Computed values

Calculations on AlGaNAs (Pmm2) with PBEsol yield a crystallographic density Dx of 4.806 g cm⁻³, an average distance from each atom to its closest neighbor of 2.091 Å, a length of lattice vector a of 3.488 Å, a b lattice parameter of 3.630 Å, a lattice parameter c of 5.067 Å and an average distance from the N site to its 4 nearest neighbors of 2.018 Å.
With r2SCAN, we obtain for Al2InGa3N3As3 (P31m) a crystallographic density Dx of 5.255 g cm⁻³, an average distance from each atom to its closest neighbor of 2.103 Å, a length of lattice vector a of 6.239 Å, a lattice parameter c of 6.044 Å and an average distance from the As site to its 4 nearest neighbors of 2.395 Å.
With rev-vdW-DF2, we obtain for Pt5S7Se3 (P3m1) (P3m1 atomic arrangement with 10% mixed pairs) a crystallographic density Dx of 8.404 g cm⁻³, an average distance from each atom to its closest neighbor of 2.442 Å, a length of lattice vector a of 3.638 Å and a lattice parameter c of 24.77 Å.
With r2SCAN, we obtain for Ta2VTiSi4 (Pmm2) a crystallographic density Dx of 7.986 g cm⁻³, an average distance from each atom to its closest neighbor of 2.583 Å, a length of lattice vector a of 3.031 Å, a b lattice parameter of 8.037 Å, a lattice parameter c of 4.891 Å and an average distance from the V site to its 6 nearest neighbors of 2.550 Å.
With r2SCAN, we obtain for Cu2S (dicopper sulfide) (Pn-3m) ((001) biaxial strain, ε = +1.5%) a crystallographic density Dx of 4.473 g cm⁻³, an average distance from each atom to its closest neighbor of 2.126 Å, a smallest first-neighbour distance of sulfur of 2.126 Å, a longest S bond length in the first coordination shell of 2.126 Å and a (001) out-of-plane strain of -3.018 %. Measurements on unstrained Cu2S (phase not stated) find a density of 5.6 g/cm³ (293 to 298 K).
Calculations on NbTaTe4 (P-6m2) with rev-vdW-DF2 yield a crystallographic density Dx of 8.076 g cm⁻³, an average distance from each atom to its closest neighbor of 2.805 Å, a length of lattice vector a of 3.662 Å, a lattice parameter c of 13.88 Å and an average distance from the Ta site to its 6 nearest neighbors of 2.804 Å.
With r2SCAN, we obtain for TaTiC2 (P-6m2) a crystallographic density Dx of 8.931 g cm⁻³, an average distance from each atom to its closest neighbor of 2.202 Å, a length of lattice vector a of 5.131 Å, a lattice parameter c of 6.186 Å and an average distance from the Ti site to its first coordination shell of 2.344 Å.
With PBEsol, we obtain for SiSn (R3m) a crystallographic density Dx of 4.546 g cm⁻³, an average distance from each atom to its closest neighbor of 2.521 Å, a length of lattice vector a of 4.222 Å, a lattice parameter c of 52.11 Å and an average distance from the Sn site to its 4 nearest neighbors of 2.675 Å.
With PBEsol, we obtain for CsRbSnI6 (P42/mmc) a crystallographic density Dx of 4.796 g cm⁻³, an average distance from each atom to its closest neighbor of 3.135 Å, a length of lattice vector a of 8.169 Å and a lattice parameter c of 11.40 Å.
With PBEsol, we obtain for GaFe3O6 (R3) a crystallographic density Dx of 5.693 g cm⁻³, an average distance from each atom to its closest neighbor of 1.913 Å, a length of lattice vector a of 4.974 Å, a lattice parameter c of 13.61 Å and an average distance from the Ga site to its 6 nearest neighbors of 2.001 Å.
Calculations on HfSSe (R3m) with PBE+D3(BJ) yield a crystallographic density Dx of 7.003 g cm⁻³, an average distance from each atom to its closest neighbor of 2.603 Å, a length of lattice vector a of 3.571 Å, a lattice parameter c of 18.65 Å and an average distance from the Hf site to its 6 nearest neighbors of 2.626 Å.
Calculations on VSi2 (vanadium disilicide) (I4/mmm) with PBE yield a crystallographic density Dx of 4.619 g cm⁻³, an average distance from each atom to its closest neighbor of 2.566 Å, a length of lattice vector a of 3.141 Å, a lattice parameter c of 7.804 Å and an average distance from the V site to its 10 nearest neighbors of 2.576 Å. Experimentally, VSi2 (C40, P6222) has a density of 4.71 g/cm³ (calculated from X-ray cell).
With PBEsol, we obtain for Hg4SSe3 (Cm) a crystallographic density Dx of 7.903 g cm⁻³, an average distance from each atom to its closest neighbor of 2.608 Å, a length of lattice vector a of 15.91 Å, a b lattice parameter of 4.302 Å, a lattice parameter c of 7.444 Å and a lattice angle β of the conventional cell of 117.9 degrees.
With PBEsol, we obtain for wurtzite lithium chloride a crystallographic density Dx of 1.749 g cm⁻³, an average distance from each atom to its closest neighbor of 2.355 Å, a length of lattice vector a of 3.881 Å, a lattice parameter c of 6.168 Å and an average distance from the Cl site to its 4 nearest neighbors of 2.356 Å. Experimentally, LiCl (Fm-3m) has a density of 2.1 g/cm³ (given as relative density). Experimentally, LiCl (P63mc) has a = 3.852, c = 6.118 Å (film, 223 K, powder X-ray diffraction).
Calculations on V (vanadium metal) (Im-3m) ((110) biaxial strain, ε = +1.5%) with PBEsol yield a crystallographic density Dx of 6.475 g cm⁻³, an average distance from each atom to its closest neighbor of 2.540 Å, a smallest first-neighbour distance of vanadium of 2.540 Å, a longest V bond length in the first coordination shell of 2.601 Å and a (110) out-of-plane strain of -2.083 %. Experiment gives unstrained V (cubic, Im-3m) a density of 5.96 g/cm³.
Calculations on CaCuOTe (Pmmm) with PBEsol yield a crystallographic density Dx of 4.632 g cm⁻³, an average distance from each atom to its closest neighbor of 2.354 Å, a length of lattice vector a of 3.898 Å, a b lattice parameter of 4.424 Å, a lattice parameter c of 5.139 Å and an average distance from the Te site to its 2 nearest neighbors of 2.570 Å.
With rev-vdW-DF2, we obtain for 1T-palladium ditelluride a crystallographic density Dx of 8.091 g cm⁻³, an average distance from each atom to its closest neighbor of 2.725 Å, a length of lattice vector a of 4.071 Å, a lattice parameter c of 5.170 Å and an average distance from the Pd site to its 6 nearest neighbors of 2.725 Å. When it is measured, the density is 8.29 g/cm³ (CdI2 type, polycrystal) and a = 4.037, c = 5.132 Å (merenskyite).
With PBEsol, we obtain for HfVO4 (P21/c) a crystallographic density Dx of 7.399 g cm⁻³, an average distance from each atom to its closest neighbor of 1.937 Å, a length of lattice vector a of 5.522 Å, a b lattice parameter of 4.692 Å, a lattice parameter c of 5.542 Å and a lattice angle β of the conventional cell of 113.5 degrees.
With PBE, we obtain for In2BN3 (Cmc21) a crystallographic density Dx of 6.690 g cm⁻³, an average distance from each atom to its closest neighbor of 1.793 Å, a length of lattice vector a of 9.826 Å, a b lattice parameter of 5.643 Å, a lattice parameter c of 5.058 Å and an average distance from the B site to its 4 nearest neighbors of 1.624 Å.
With PBE, we obtain for marcasite-type osmium diphosphide (Pnnm) a crystallographic density Dx of 9.331 g cm⁻³, an average distance from each atom to its closest neighbor of 2.289 Å, a length of lattice vector a of 5.130 Å, a b lattice parameter of 5.937 Å, a lattice parameter c of 2.947 Å and an average distance from the P site to its 4 nearest neighbors of 2.352 Å. When OsP2 (Pnnm) is measured, the density is 9.47 g/cm³ (orthorhombic) and a = 5.101, b = 5.902, c = 2.918 Å (diffraction, on the paper's own axes).
With PBE, we obtain for TiNbCo6 (P4/mmm) a crystallographic density Dx of 8.655 g cm⁻³, an average distance from each atom to its closest neighbor of 2.543 Å, a length of lattice vector a of 3.622 Å, a lattice parameter c of 7.231 Å and an average distance from the Nb site to its 12 nearest neighbors of 2.574 Å.
Calculations on BAl7N8 (P3m1) with PBEsol yield a crystallographic density Dx of 3.257 g cm⁻³, an average distance from each atom to its closest neighbor of 1.825 Å, a length of lattice vector a of 3.057 Å, a lattice parameter c of 19.64 Å and an average distance from the B site to its 4 nearest neighbors of 1.755 Å.
Calculations on Co2Pd (I4/mcm) with PBEsol yield a crystallographic density Dx of 9.387 g cm⁻³, an average distance from each atom to its closest neighbor of 2.270 Å, a length of lattice vector a of 5.637 Å, a lattice parameter c of 4.995 Å and an average distance from the Pd site to its 10 nearest neighbors of 2.518 Å.
With rev-vdW-DF2, we obtain for WTaSeTe3 (P3m1) a crystallographic density Dx of 9.150 g cm⁻³, an average distance from each atom to its closest neighbor of 2.705 Å, a length of lattice vector a of 3.546 Å, a lattice parameter c of 13.77 Å and an average distance from the Ta site to its 6 nearest neighbors of 2.704 Å.